Simulation summary

When SrS4O13 [P1] is calculated with r2SCAN+rVV10 (remark: without LO-TO splitting), the highest Γ-point phonon frequency is 1468 1/cm.
When Ta3NbN6 [Cmm2] is calculated with r²SCAN, the volume is 10 A^3/atom.
When Ba2Sr2Tl [I4/mmm] (wavelength: 555, thickness: 10) is calculated with PBEsol, from the optical spectrum, the intraband plasma frequency is 2.21 eV.
When CuSe [P-6m2] is calculated with r2SCAN+rVV10, the transparency bandwidth above the lowest plasmon energy is 0.00 eV, the photon-energy span of the hyperbolic band is 0.28 eV, the chroma C* is 16, the L* value is 65, the redness (a*) is -12 and the b* value is 10.
We ran r²SCAN on CaSc5Al4 [P4/mmm] and found that its highest zone-centre vibrational wavenumber excluding the longitudinal-optical (LO) shift is 293 1/cm, its lowest optical phonon frequency is 76 1/cm and its ν(Ca) for oscillation in unison with its own images is 117 1/cm.
We ran r2SCAN+D4 on Bi(TeO3)F [P21/c] and found that its lowest zone-center optical phonon frequency is 37 1/cm, its highest zone-centre phonon wavenumber with the longitudinal-optical (LO) correction is 767 1/cm and its minimum principal static dielectric constant εs,min is 18.97.
We ran r²SCAN on BaAg4As2 [R-3m] and found that its formation energy is -0.4 eV/atom.
In the lab, CaTa2O6 (Pnma) shows a volume of 12.41 Å³/atom (diffraction). When CaTa2O6 [P-31m] is calculated with r²SCAN, the volume is 13 A^3/atom.
We ran DD-r2SCANH with spin-orbit coupling on NaIrPbH6 [P4/nmm] and found that its Eg^dir − Eg (DD-r2SCANH) is 0.40 eV.
When Li3C [C2/m] is calculated with r²SCAN, the formation energy is 0.0 eV/atom.
We ran HSE on BS2 [Cm] and found that its calculated minimum vertical gap between the valence and conduction bands is 3.36 eV.
We ran r2SCAN, from the optical spectrum on BaMg5 [P6/mmm] and found that its intraband plasma frequency is 4.38 eV.
When NbBO4 (zircon type, I41/amd) is measured, the density is 5.27 g/cm³ (X-ray density). When NbBO4 [I4_1/a] is calculated with r²SCAN, the theoretical density is 5.68 g cm⁻³, the E_hull (compound itself excluded from the hull) is 196 meV atom⁻¹ and the atomization energy per atom is 6.60 eV/atom.
When PbAl2Te3 [P-3m1] is calculated with rVV10, the volume is 34 A^3/atom.
When Be2PN3 [Imm2] is calculated with r²SCAN, the theoretical density is 3.25 g cm⁻³, the E_hull (compound itself excluded from the hull) is 18 meV atom⁻¹ and the atomization energy per atom is 5.38 eV/atom.
Experimentally, Cs2SO4 (Pnma) has a volume of 20.13 Å³/atom (diffraction). When Cs2SO4 [P-3m1] is calculated with r²SCAN, the volume is 21 A^3/atom.
We ran GGA-PBEsol on ThBeSi [P-6m2] and found that its formation energy is -0.7 eV/atom.
When NaPbSeBr [P4/nmm] is calculated with r2SCAN, averaged at 300 K, the avg. mh* is 0.21 m0.
We ran GGA-PBEsol on NbSiP [P4/nmm] and found that its thermal pressure coefficient at room temperature (PBEsol) is 3.47 MPa/K.
We ran r2SCAN, static, by perturbation theory on beta-Li2BeSiO4 and found that its powder-averaged static SHG coefficient is 0.23 pm/V and its maximum static SHG coefficient for parallel polarizations is 0.54 pm/V.
We ran phonons alone in PBEsol, with the spins held in order, at 300 K on C15 ZrFe2 [Fd-3m] and found that its ρph(300 K) is 25.84 micro-ohm cm and its electron mean free path due to electron-phonon scattering at room temperature is 5.8 nm.
When K2(NO3)(N3) [Amm2] is calculated with r2SCAN, of the electrons alone, at long wavelengths, the refractive index n is 1.517 and the birefringence Δn is 0.302.
We ran r²SCAN on La5ThIn2 [P4/mmm] and found that its theoretical density is 7.43 g cm⁻³, its E_hull (compound itself excluded from the hull) is 35 meV atom⁻¹, its atomization energy per atom is 4.15 eV/atom and its electronic DOS g(EF) is 1.23 per eV per atom.
When K3NaB3N3 [P3] (compare: mixture) is calculated with RPBE against the same mixture, the E_RPBE(compound) − E_RPBE(competing-phase mixture) is 40 meV atom⁻¹.